Computed values

## Sc3Ag2Zn (P4/mmm)
LDA results
energy of formation: -0.3 eV per atom

## Li2SnPbBr6 (No. 6)
RS-DDH results
calculated band gap: 4.1 eV

## antifluorite Li2O, +3% [001] uniaxial strain
PET-OMAD-S (machine-learned potential) results
volume: 8 Å³ per atom
experimental value: unstrained Li2O (Fm-3m): volume 8.22 Å³/atom (diffraction)

## Rh3AuZn2 (P4/mmm)
HISS results
density of states within about 0.4 eV of the Fermi level: 0.478 states/eV per atom

## BaAu (No. 166), using the BaIr cell parameters
r2SCAN results
remark: without LO-TO splitting
top optical phonon: 123 cm⁻¹

## SrHN (I4mm)
r2SCANh results
calculated smallest direct gap: 3.027 eV

## Ag2CdSnSeSTe2 (No. 8)
PET-MAD-S 1.6 (machine-learned potential) results
energy of formation: -0.3 eV per atom

## Cd2STe (Pmn21), at 2 GPa
DD-PBE0 results
calculated band gap: 1.3 eV

## WTaTiC3 (No. 174)
HISS results
calculated band gap: 0.0 eV

## InAl4Sb2P3 (Cm)
PBEsol results
mean electron mass: 0.35 electron masses

## Zr6GaSi (No. 187)
PBEsol results
remark: without LO-TO splitting
top optical phonon: 241 cm⁻¹

## ZnN6 (No. 5), (001)-plane biaxial strain: -0.8%
r2SCAN+D3(BJ)-ATM results
mean electronic relative permittivity: 2.951
long-wavelength refractive index (mean over directions): 1.718

## rock-salt AlN, external pressure of 5 GPa
LDA results
calculated smallest direct gap: 6.116 eV
experimental value: AlN (F-43m): smallest direct gap 5.93 eV (film, spectroscopic ellipsometry)

## BeB2C2 (No. 58)
HSE06 results
energy of formation: 0.0 eV per atom

## IrRhZnSi (No. 216)
r2SCAN+rVV10+SOC results
volume: 13 Å³ per atom

## Al3BN2P2 (P-4m2)
PBEsol results
elastic constant C33: 209.4 GPa
elastic constant C44: 122.0 GPa
Poisson's ratio (Hill average): 0.254
Vickers hardness (empirical estimate): 13.41 GPa
longitudinal speed of sound in a polycrystal: 9.579 km/s
transverse speed of sound in a polycrystal: 5.500 km/s